Simulation summary

When a dilute Se solute in Cu24Ge7Se [Imm2] is calculated with PBEsol, the impurity solution enthalpy is 0.52 eV, the dopant solution energy at the solubility limit is 0.95 eV, the solute misfit volume ΔV is 3.9 Å³ and the binding energy of the impurity-vacancy pair is 0.25 eV.
We ran r2SCAN on the Pa-Pt-Sn compound PaPtSn [F-43m] and found that its enthalpy of formation is -0.86 eV/atom.
We ran r2SCAN on fcc lanthanum metal (non-spin-polarized) and found that its enthalpy of formation is 0.01 eV/atom.
When lanthanum beryllium germanide (LaBe2Ge2) [I4/mmm] is calculated with r2SCAN, the calculated energy gap is 0.00 eV.
When a neutral O vacancy in CaMnSiO5 [C2/c] (O-rich) is calculated with r2SCAN, the formation energy E_f is 2.71 eV.
We ran r2SCAN on C49 hafnium digermanide and found that its V/N is 17.8 Å3/atom. Measurements on it find a volume of 18.03 Å³/atom (diffraction).
We ran r²SCAN+rVV10 on a neutral N vacancy in Sr3MgHfN4 [Pnna] (N-rich) and found that its formation energy E_f is 3.61 eV.
We ran r²SCAN+rVV10 on the (1 0 0) face of sodium lithium antimonide (Na2LiSb) [F-43m] and found that its E_surf is 0.58 J m-2.
We ran r²SCAN+rVV10 on lutetium gallium telluride (Lu5GaTe4) [C2/m] and found that its bulk modulus is 66 GPa.
When Rb2Co3Ni6In6Sn5 [R3m] is calculated with r²SCAN+rVV10, the density is 7.34 g/cm³, the E_compound − E_competing phases is 80 meV atom⁻¹, the crystal binding energy relative to isolated atoms is 3.76 eV/atom and the DOS at EF is 0.43 per eV per atom.
When ThRu2Si2 [I4/mmm] is calculated with r²SCAN, from the Fermi surface, the average plasma frequency ωp is 4.51 eV.
When potassium orthomolybdate [C2/m] is calculated with DD-r²SCANH with spin-orbit coupling, the DD-r²SCANH direct–fundamental gap difference Eg,dir − Eg is 0.14 eV.
When magnesium titanium oxide (Mg6TiO8) [C2] is calculated with HSE06, the calculated smallest direct gap is 4.86 eV, the density is 3.61 g/cm³ and the E_compound − E_competing phases is 25 meV atom⁻¹.
When Ta3B4As2 [Immm] is calculated with r2SCAN, the net magnetization is 0.00 Bohr magnetons per atom.
We ran r²SCAN+rVV10 on calcium magnesium ruthenium silicide (Ca3Mg2Ru2Si2) [I4/mmm] and found that its density is 3.34 g/cm³, its E_compound − E_competing phases is 41 meV atom⁻¹, its crystal binding energy relative to isolated atoms is 4.17 eV/atom and its DOS at EF is 0.53 per eV per atom.
We ran r2SCAN on chromium rhenium boride (Cr4ReB3) [I4/mcm] and found that its bulk modulus is 212 GPa.
We ran HSE06 on copper cadmium scandium sulfide (CuCdScS3) [R3m] and found that its calculated energy gap is 1.80 eV.
We ran r2SCAN on BaLaGe2 [Pmmn] and found that its maximum local moment m_max is 0.14 μB, its μ_0M_s is 0.04 T, its magnitude of the spin polarization at the Fermi level is 24 % and its energy advantage of parallel spin alignment over the best alternative arrangement is 10.4 meV per magnetic atom.
When the (001) surface of KRh2As2 [I4/mmm] (sites: 2) is calculated with RPA, on RPBE's structures, the CO adsorption energy (RPA) is -0.10 eV.
When the Ti-Ta-W-Re compound TiTa2W3Re4 [R-3m] is calculated with r2SCAN, the bulk modulus is 300 GPa.
We ran r2SCAN on caesium graphite [P6/mmm] and found that its G-modulus is 68 GPa and its tensile modulus is 167 GPa.
We ran r²SCAN+rVV10 on the (1 1 0) arsenic anhydride surface [C2/c] and found that its valence band maximum below the vacuum level is 9.37 eV.
When InAl4Sb4As [R3m] is calculated with G0W0 with spin-orbit coupling, the calculated energy gap is 1.11 eV.
We ran r2SCAN on the (0001) face of scandium tin nitride (Sc9Sn2N8) [P-3m1] and found that its E_surf is 0.66 J m-2.